Compound; Symmetry; Case; observed; Functional; Remark; Atomic volume [Å3/atom]
Ti2NbTa2Si5; R3m; -; -; PET-OMAD-S (machine-learned potential); -; 16.3
SrCaHf2O6; Amm2; -; -; SevenNet-0 (machine-learned potential); -; 13.2
B2 Fe1 Pd3; Fmm2; -; -; PBE; not the ground state; 11.4
Hf1 P2 Sr1; R-3m; at a pressure of 1 GPa; -; LDA; -; 21.1
Ni3 Pt1 Si2 Ti2; Pm; -; -; PBE; -; 13.2
Al2 In1 O6 Y1; Cm; -; -; PBEsol; -; 12.3
Cu1 Ni1; Pmmn; (001)-plane biaxial strain: -0.75%; -; MACE-MPA-0 (machine-learned potential); -; 11.2
C3 Lu2 Mn17; R-3m; -; -; PBE; -; 11.8
Cs2 F6 Rb1 Y1; Fm-3m; -; volume = 22.29 Å³/atom (diffraction); PBE; -; 23.5
Bi3 Eu2 Nd3; P6_3/mcm; -; -; PBE+U; -; 33.7
GeSb2Se2Te2; R-3m; -; -; PET-OMat-S (machine-learned potential); -; 27.4
WP; P-6m2; at 10 GPa; WP (Pnma) at ambient pressure: volume = 14.39 Å³/atom (diffraction); PBE; -; 14.1
Cu3 F12 Rb4 V1; I4/mmm; -; -; PBE+U; -; 15.3
Al2 Lu1 O6 Y1; P-3m1; +2.4% uniaxial strain parallel to [0001]; -; SCAN; -; 11.5
3R-WS2; -; (10-10)-plane biaxial strain: -2%; unstrained WS2 (R3m): volume = 17.74 Å³/atom (diffraction); GFN1-xTB (tight binding); -; 16.4
δ-WN; P-6m2; +0.75% uniaxial strain parallel to [11-20]; unstrained WN (P-6m2): volume = 10.23 Å³/atom (diffraction); PBEsol; -; 10.1
Ni1 Pt1 Si1; F-43m; at a pressure of 2.5 GPa; -; LDA; -; 13.7
MgZn2O3; Cmc21; -; -; PET-OMAD-S+D3(BJ) (machine-learned potential); -; 11.6
SnSi4C5; P3m1; -3.6% biaxial strain in the (0001) plane; -; GFN1-xTB (tight binding); -; 11.0
fcc W; -; -; W (Im-3m): volume = 15.85 Å³/atom (diffraction); PBE; -; 16.5
O5 Ta2; Pbam; -; O5 Ta2 (Pmmm): volume = 12.73 Å³/atom (diffraction); MACE-MPA-0 (machine-learned potential); doubtful: it relaxed to a cell whose proportions differ from the given one's by over 8%; 17.4
O2 Ti1; P6_222; -; O2 Ti1 (P42/mnm): volume = 10.41 Å³/atom (diffraction); r²SCAN+D3(BJ); -; 19.6
full-Heusler NbFe2Al; Fm-3m; -; -; r2SCAN; -; 12.7
Ni2TlSe2; I4/mmm; -; volume = 20.28 Å³/atom (diffraction); SevenNet-l3i5 (machine-learned potential); -; 20.2
InGaPAs; R3m; -; -; LDA; -; 23.5
Al2PSb; R3m; at 2 GPa; -; PBE; -; 24.5
As1 Cl1 Ga1 Li1; I2_12_12_1; (010)-plane biaxial strain: +2%; -; PET-MAD-S 1.6+D3(BJ) (machine-learned potential); -; 22.7
Ag1 Co1; R-3m; -; -; MACE-MPA-0 (machine-learned potential); -; 14.6
Bi1 Sb1; F-43m; -; -; TPSS; -; 45.2
Au1 Cu1 Pd1 Sn1; P3m1; -; -; PBEsol; -; 18.2
Cs1 O12 Os4 Tl1; I-4m2; -; -; SevenNet-0 (machine-learned potential); doubtful; 15.0
Cu2 Mg1; Fd-3m; at a pressure of 5 GPa; Cu2 Mg1 (Fd-3m) at ambient pressure: volume = 14.42 Å³/atom (diffraction); RPBE; -; 14.3